First-principles data

Formula & Symmetry & Case & Functional & Remark & Result & measured \\
\hline
ordered CdS0.25Se0.75 & P3m1 & - & PET-OMat-S (machine-learned potential) & - & shear modulus (Hill average) 15.60 GPa; Young's modulus (Hill average) 42.11 GPa; elastic constant C11 68.27 GPa; elastic constant C12 38.77 GPa; elastic constant C13 32.38 GPa; elastic constant C33 76.95 GPa & - \\
Fe4Pt5Ni & P4/mmm & - & r²SCAN & - & density of states within about 0.2 eV of the Fermi level 0.774 states/eV per atom; spin polarisation near the Fermi level -62.50 %; largest spin moment on one atom 3.256 μB & - \\
ZnCaPH & P63mc & - & DD-RSH-CAM & - & theoretical smallest direct gap 3.084 eV & - \\
BiInCs2I6 & Fm-3m & (111) plane strained biaxially by +1.5% & evGW0@PBEsol & - & theoretical band gap 1.0 eV & - \\
AlCo3MoV3 & P-6m2 & using the Ti3MoCo3Al cell parameters & PBEsol & - & density of states within about 0.2 eV of the Fermi level 1.243 states/eV per atom & - \\
Fe2MnSi3 & Cmmm & - & HSE06 & doubtful & energy of formation 0.0 eV per atom & - \\
ZnSb2O6 & C2/m & under 15 GPa & PET-OMat-S (machine-learned potential) & - & volume 11 Å³ per atom & ZnSb2O6 (P42/mnm) at ambient pressure: volume = 11.19 Å³/atom (diffraction) \\
L12 Pd3Fe & - & - & LDA & - & net moment 1.1 μB per atom & saturation moment per atom = 1.1 μB (Cu3Au type, polycrystal, atomically ordered, extrapolated to 0 K, magnetisation) \\
Fe4USi4 & I4/m & (001) plane strained biaxially by +1.2% & r²SCAN & not the ground state & density of states within about 0.2 eV of the Fermi level 0.738 states/eV per atom; spin polarisation near the Fermi level -32.77 %; largest spin moment on one atom 2.388 μB & - \\
PdIrRaSe6 & P-6m2 & - & SCAN & doubtful: the cell's symmetry or starting geometry may have kept it from a lower structure & density of states within about 0.2 eV of the Fermi level 0.491 states/eV per atom & - \\
AuScBaTe3 & Cmcm & - & PBEsol & - & elastic Debye temperature 179.5 K & - \\
TlPdSe & C2/m & - & PBEsol & doubtful: it relaxed to a cell whose proportions differ from the given one's by over 8% & lowest optical phonon at the zone centre (negative if imaginary) 40.86 cm⁻¹ & - \\
In3KI4 & Cmmm & - & HSE06 & - & theoretical band gap 2.1 eV & - \\
Zn3CdSe3Te & R3m & - & PBEsol & - & energy of formation -0.6 eV per atom & - \\
GePb8C & R3m & - & r²SCAN & - & density of states within about 0.2 eV of the Fermi level 0.324 states/eV per atom & - \\
Co4TaTi3Ge4 & Pmm2 & - & HISS & - & theoretical band gap 0.0 eV & - \\